DFT results

Task: estimate the r2SCAN result for HfSnS<sub>4</sub> [P-3m1, #164].
Answer: theoretical VBM–CBM gap 1.22 eV

Task: estimate the PBE result for Bi<sub>2</sub>FeAlO<sub>6</sub> [R3, #146] (+2.4% (11-20) biaxial strain, out-of-plane dimension fixed).
Answer: mean nearest-neighbour (NN) spacing 2.001 Å, d<sub>min</sub>(Fe–first shell) 1.966 Å and first-shell Fe bond distance (max.) 2.307 Å

Task: estimate the LAK result for BaSrZr<sub>2</sub>O<sub>6</sub> [P4/mmm, #123] (remark: doubtful: it includes the strain energy of another functional's geometry).
Answer: formation energy from the elements -3.64 eV atom⁻¹

Task: estimate the PBE+D3(BJ) result for alpha-bismuth monoiodide ([010]–[100] shear strain: +1.2%).
Answer: strain energy per atom 0.305 meV atom⁻¹ and shearing stress 0.210 GPa

Task: estimate the r2SCAN result for simple cubic tin.
Answer: atomic volume 28.6 Å³ per atom
In experiments on Sn (I41/amd), the volume is 27.05 Å³/atom (diffraction).

Task: estimate the PBE result for LaFeCu<sub>4</sub>In [R-3m, #166].
Answer: max. atomic spin moment m<sub>s</sub> 2.530 μ_B

Task: estimate the PBEsol result for AlB<sub>5</sub>N<sub>6</sub> [Cm, #8] (-3.6% (100) biaxial strain, out-of-plane dimension fixed).
Answer: theoretical VBM–CBM gap 4.12 eV

Task: estimate the r2SCAN result for ThCr2B6 [Immm] (-3% uniaxial strain along [001]).
Answer: atomic volume 9.3 Å³ per atom
Measurements on unstrained ThCr2B6 (Immm) find a volume of 9.67 Å³/atom (diffraction).

Q: What does HSE06 give for Ba<sub>2</sub>Bi<sub>2</sub>Se<sub>5</sub> [P-3m1, #164]?
A: The theoretical VBM–CBM gap is 1.03 eV.

Task: estimate the PET-MAD-S 1.6 (machine-learned potential) result for ZrWTe<sub>4</sub> [Pc, #7].
Answer: VRH shear modulus G 20.94 GPa, modulus of elasticity (Hill average) 57.23 GPa, isotropic Poisson ratio (VRH) 0.367, longitudinal wave speed c<sub>L</sub> in a polycrystal 3.574 km s⁻¹, polycrystalline shear wave velocity 1.639 km s⁻¹ and elastic Debye temperature θ<sub>D</sub> 181.3 K

Task: estimate the PBEsol result for matlockite (PbFCl) [P4/nmm, #129] (-3% (100) biaxial strain, out-of-plane dimension fixed).
Answer: lowest zone-center optical phonon frequency (negative if imaginary) 53.06 cm⁻¹, mean high-frequency relative permittivity 4.969 and n<sub>avg</sub> (long-wavelength limit, mean over directions) 2.229
Measurements on unstrained PbFCl (P4/nmm) find a refractive index of 2.15 (single crystal, at 420 nm).

Q: What does PBE+D3(BJ) give for cubic aluminum phosphide (biaxial ε<sub>∥</sub> = +2.4%, (110) plane)?
A: The strain energy per atom is 12.89 meV atom⁻¹ and the average in-plane stress (tensile positive) is 4.175 GPa.

Task: estimate the PET-OMat-S (machine-learned potential) result for HfCo2NiSi4 [Pm].
Answer: formation energy from the elements -0.41 eV atom⁻¹

Task: estimate the PBEsol result for WAg [Cmme, #67].
Answer: electronic density of states at the Fermi level N(E<sub>F</sub>) 0.457 states/eV per atom and avg. Fermi velocity v<sub>F</sub> 6.012 10⁵ m/s

Q: What does PBEsol give for MgIn4P4O [P-43m]?
A: The DOS within ~0.2 eV of E<sub>F</sub> is 0.592 states/eV per atom.

Q: What does PBE give for PtHgSe<sub>2</sub> [C2/m, #12]?
A: The atomic volume is 27.8 Å³ per atom.